Crystal; Symmetry; Case; measured; Theory; Remark; Result
tetragonal GeMg2Te4; I-42m, tetragonal; -; -; SevenNet-l3i5+D3(BJ) (machine-learned potential); doubtful: it relaxed to a cell whose proportions differ from the given one's by over 8%; average volume per atom 33 Å^3/atom
Li3PSe4; I-42m; -; -; LDA; -; calculated Eg^dir 1.908 eV
triclinic Al4AsInPSb3; P1, triclinic; P1 ordered phase, 80% dissimilar pairs; -; PBEsol; -; average volume per atom 27 Å^3/atom
tetragonal Ge4MoTaTi4Zr2; I4mm, tetragonal; -; -; PET-OMAD-S (machine-learned potential); -; "polycrystalline shear modulus in the Voigt-Reuss-Hill approximation 52.22 GPa; Hill-averaged Young's modulus 139.9 GPa; single-crystal elastic constant C11 270.1 GPa; single-crystal elastic constant C12 54.60 GPa; single-crystal elastic constant C13 97.15 GPa; single-crystal elastic constant C33 278.2 GPa"
ScGaMgO4; R3m; -; -; r²SCAN; without LO-TO splitting; highest-frequency Γ mode without LO–TO splitting 685 cm-1
C9H6FeO8; P-1; -; -; rVV10; -; wavenumber of the lowest-lying optical phonon at the Brillouin zone centre (negative if imaginary) 35.65 cm-1
rhombohedral LuNaTe2; R-3m, rhombohedral; -; -; HSE06; -; "D_calc 6.099 g cm⁻³; mean nearest-neighbour distance 3.092 Å; cell parameter a 4.352 Å; c-axis length 22.57 Å; ⟨d⟩ from the Na site to its 6 NNs 3.239 Å"
rhombohedral Mn3MoO6; R-3, rhombohedral; -; -; HSE06; -; "energy at which optical absorption first reaches 10 per micrometre 1.440 eV; refractive index at 193 nm 1.895; imaginary refractive index (193 nm) 0.832"
tetragonal AgAl5Co4; P4/mmm, tetragonal; -; -; r²SCAN; -; "N(E) within ~0.2 eV of EF 0.310 states/eV per atom; spin polarization near EF 30.09 %; polycrystalline shear modulus in the Voigt-Reuss-Hill approximation 87.99 GPa; Hill-averaged Young's modulus 222.1 GPa; single-crystal elastic constant C11 260.8 GPa; single-crystal elastic constant C12 91.71 GPa"
trigonal MnS2Zn; P3m1, trigonal; magnetic moments reversed on every other (10-11) plane; -; LDA; -; magnetization M 0.0 Bohr magnetons per atom
C16H11BrO; P1; -; -; GW (G0W0@r2SCAN); -; calculated Eg^dir 4.145 eV
WIrNi2; I4/mmm; -; -; PBEsol; -; ΔHf -0.1 eV per atom
monoclinic Cs2I6RbTl3; C2/m, monoclinic; -; -; r²SCAN; -; electron effective mass 0.46 m₀
C8H4Cl2N2; C2/c; at 4 GPa; -; GLLB-SC; -; calculated Eg^dir 3.329 eV
tetragonal FeRh5; P4/mmm, tetragonal; P = 15 GPa; -; PBEsol; not the ground state; volumetric change -4.957 %
monoclinic C6F4I2; P21/c, monoclinic; biaxially strained by -2% in the (001) plane; -; rVV10; doubtful; directionally averaged hole effective mass (harmonic mean) 1.567 m₀
O1-NiO2; -; -; -; r2SCAN+D3(BJ); -; electron effective mass 0.80 m₀
Ni3Al; Cmmm; -; Ni3Al (Pm-3m): Debye temperature = 462 K (from elastic constants, from measured elastic constants); HSE06; -; "transverse wave speed cT in a polycrystalline solid 3.068 km/s; ΘD (elastic) 460.5 K"
rhombohedral CdSeTeZn; R3m, rhombohedral; -; -; PBEsol; without LO-TO splitting; highest-frequency Γ mode without LO–TO splitting 184 cm-1
hexagonal GaSSeTl; P63mc, hexagonal; uniaxial strain ∥ [11-20]: +2.4%; -; rev-vdW-DF2; -; average volume per atom 26 Å^3/atom
Fe4Ni5; I4/mmm; -; -; r²SCAN; -; magnetization M 1.7 Bohr magnetons per atom
Cd3Mg2Se5; Imm2; -; -; SevenNet-0+D3(BJ) (machine-learned potential); -; bulk modulus K 49 GPa
rhombohedral SbScSeTe2; R3m, rhombohedral; -; -; PET-OMat-S+D3(BJ) (machine-learned potential); -; wavenumber of the lowest-lying optical phonon at the Brillouin zone centre (negative if imaginary) 23.46 cm-1
Fe; Fm-3m; +1.2% shear strain between [001] and [110]; -; MACE-MPA-0 (machine-learned potential); -; "strain energy Es 0.561 meV atom⁻¹; σ_shear 1.437 GPa"
monoclinic Ag2Au4InMg4Pb; P2/m, monoclinic; -; -; PBEsol; -; average volume per atom 19 Å^3/atom
cubic Fe7Ge; Fm-3m, cubic; -; -; PBEsol; -; magnetization M 2.0 Bohr magnetons per atom
NaHgPbSb; F-43m; -; -; MACE-MPA-0 (machine-learned potential); -; "isotropic aggregate VP 2.204 km/s; transverse wave speed cT in a polycrystalline solid 0.941 km/s; ΘD (elastic) 103.0 K"
orthorhombic Co4Ir2TaV3; Cmmm, orthorhombic; -; -; SevenNet-0 (machine-learned potential); -; ΔHf -0.3 eV per atom
orthorhombic CoFeNi5Pt; Pmm2, orthorhombic; -; -; HSE06; -; magnetization M 1.2 Bohr magnetons per atom
triclinic C26H8I2F14N2O4; P-1, triclinic; -; -; OFR2; doubtful; directionally averaged hole effective mass (harmonic mean) 4.973 m₀
hexagonal AsKRb2; P63/mmc, hexagonal; biaxially strained by -0.5% in the (0001) plane; -; PBEsol; -; "N(E) within ~0.2 eV of EF 0.551 states/eV per atom; strain energy Es 0.224 meV atom⁻¹; average in-plane stress (tensile positive) -0.161 GPa"
rhombohedral NiO3Ti; R-3, rhombohedral; R-3 ordered phase, 62% dissimilar pairs; -; HSE06; not the ground state; magnetization M 0.4 Bohr magnetons per atom